We ran OFR2 on Ti3Pd2PtGe2Si [Amm2] and found that its density of electronic states g(E) within roughly 0.2 eV on either side of the Fermi level is 0.524 states/eV per atom.
We ran r2SCAN meta-GGA on fcc nickel (-0.75% uniaxial strain parallel to [111]) and found that its density of electronic states g(E) within roughly 0.2 eV on either side of the Fermi level is 1.301 states/eV per atom, its mean magnitude of the group velocity on the Fermi surface is 3.371 10⁵ m/s, its spin polarisation of the electronic states near the Fermi level is -78.17 %, its maximum atom-resolved spin moment is 0.736 μB, its ΔE vs. the undeformed cell is 0.735 meV atom⁻¹ and its uniaxial stress σ (positive in tension) is -2.715 GPa. Experimentally, unstrained Ni (Fm-3m) has an ordered moment of 0.62 μB (for Ni, neutron scattering).
When Ir2B3 (iridium boride) [P63/mmc] is calculated with DFT (PBEsol), the density of electronic states g(E) within roughly 0.2 eV on either side of the Fermi level is 0.233 states/eV per atom.
We ran r2SCAN meta-GGA on RhAu8 [I4/mmm] and found that its density of electronic states g(E) within roughly 0.2 eV on either side of the Fermi level is 0.474 states/eV per atom.